DFT results

With GW (G₀W₀@PBE), we obtain for 4H-silicon carbide in P6$_3$mc, No. 186 a theoretical E$_g$ of 3.06 eV. As measured, it has a band gap of 3.2 eV (4H, 300 K).

Calculations on AlCu in P4/mmm with r2SCAN yield an atomic volume of 13.0 Å3/atom. When AlCu (C2/m) is measured, the volume is 14.03 Å³/atom (diffraction).

Calculations on titania (TiO$_2$) in P3$_2$21, No. 154 with PBEsol yield a ΔE (vs. P3121 phase) of 0.00 meV per atom.

Calculations on a free-standing 2D crystal of W$_2$MoSe$_6$ with PBEsol (remark: doubtful) yield a conduction-band effective mass of 0.47 m0.

With WC, we obtain for Fe$_2$Co$_2$PdNi$_3$ in Pmm2, No. 25 a D(E) averaged from about 0.2 eV below to about 0.2 eV above E$_F$ of 0.728 states/eV per atom, a spin polarization around the Fermi energy of -58.99 % and a largest atomic spin magnetic moment of 3.014 μ_B.

With revPBE, we obtain for nickel disilicide (NiSi$_2$) in Fm$\bar{3}$m, No. 225 ([001] axis strained uniaxially by -1%) a theoretical E$_g$ of 0.00 eV.

Calculations on TaSi$_5$C$_6$ in P31m, No. 157 with PBE yield an atomic volume of 11.1 Å3/atom.

With GW (G₀W₀@PBE), we obtain for MgZnO$_2$ in P$\bar{4}$m2, No. 115 ([100]–[001] shear strain: +1.8%) a theoretical direct gap E$_g$,dir of 3.905 eV. When MgZnO2 (alloy, P63mc) is measured, the band gap is 4.5 eV (film).

Calculations on Rb$_2$NiO$_2$ in I4/mmm, No. 139 with PBE yield a largest atomic spin magnetic moment of 1.134 μ_B.

With r2SCAN, we obtain for B2 cobalt aluminide in Pm$\bar{3}$m, No. 221 an E$_f$ of -0.57 eV/atom. Experiment gives it a formation enthalpy of -108 kJ/mol.

Calculations on InGaSb2 in P3m1 with rVV10 yield an atomic volume of 33.6 Å3/atom.

Calculations on FeGeSi in Fmmm, No. 69 (+3% biaxial strain in (001), no Poisson relaxation) with PBEsol yield a D(E) averaged from about 0.4 eV below to about 0.4 eV above E$_F$ of 0.495 states/eV per atom, a largest atomic spin magnetic moment of 1.211 μ_B, a strain energy E$_s$ of 27.87 meV per atom and a mean in-plane stress σ$_∥$ (positive = tensile) of 10.81 GPa.

With HSE06@PBE, we obtain for GeSi$_5$N$_8$ in Pm, No. 6 a theoretical direct gap E$_g$,dir of 5.787 eV.

Calculations on Ag2InSn in P4/mmm (+1% biaxial strain in the (001) plane) with PBEsol (remark: doubtful) yield a strain energy E$_s$ of 1.761 meV per atom.

Calculations on Sn$_2$Te$_3$S in Cm, No. 8 ((010) plane strained biaxially by +1.5%) with rev-vdW-DF2 yield an atomic volume of 29.8 Å3/atom.

With PBEsol, we obtain for Sn2Ge3Se5 in C2/m (-1% biaxial strain in the (001) plane) a strain energy E$_s$ of 1.939 meV per atom and a mean in-plane stress σ$_∥$ (positive = tensile) of -1.262 GPa.

With PBEsol, we obtain for TiNbRu$_4$PtAl$_3$ in Amm2, No. 38 a theoretical E$_g$ of 0.00 eV.

With PBEsol, we obtain for Zr$_3$Ti$_3$C$_4$ in P3m1, No. 156 a density ρ of 5.623 g/cm^3, a nearest-neighbor distance averaged over all atoms of 2.168 Å, a unit cell dimension a of 3.176 Å and a d$_{avg}$ (Zr site to first-shell neighbours) of 2.263 Å.

With mBJ, we obtain for ZnPtO$_3$ in Cmcm, No. 63 a theoretical direct gap E$_g$,dir of 2.589 eV.

With PBEsol, we obtain for hexagonal barium chloride an elastic constant C$_{33}$ of 54.47 GPa and an elastic constant C$_{44}$ of 17.46 GPa.

Calculations on layered perovskite rubidium tetrafluoromanganate(II) with LDA (remark: doubtful) yield a hole effective mass (harmonic mean over directions) of 7.353 m0.

With MACE-MPA-0 (machine-learned potential), we obtain for cesium silver bismuth chloride double perovskite in Fm$\bar{3}$m, No. 225 (remark: without LO-TO splitting) a highest phonon wavenumber at q = 0 (without LO–TO splitting) of 259 1/cm. When it is measured, the highest zone-centre phonon is 282 cm⁻¹ (powder, Raman).

Calculations on LuSi$_2$NbO$_8$ in I$\bar{4}$m2, No. 119 ((001) plane strained biaxially by -3%) with LDA yield an atomic volume of 10.2 Å3/atom.

With LDA, we obtain for rock-salt yttrium monosulfide in Fm$\bar{3}$m, No. 225 an atomic volume of 19.9 Å3/atom. Experiment gives YS (Fm-3m) a volume of 20.65 Å³/atom (diffraction).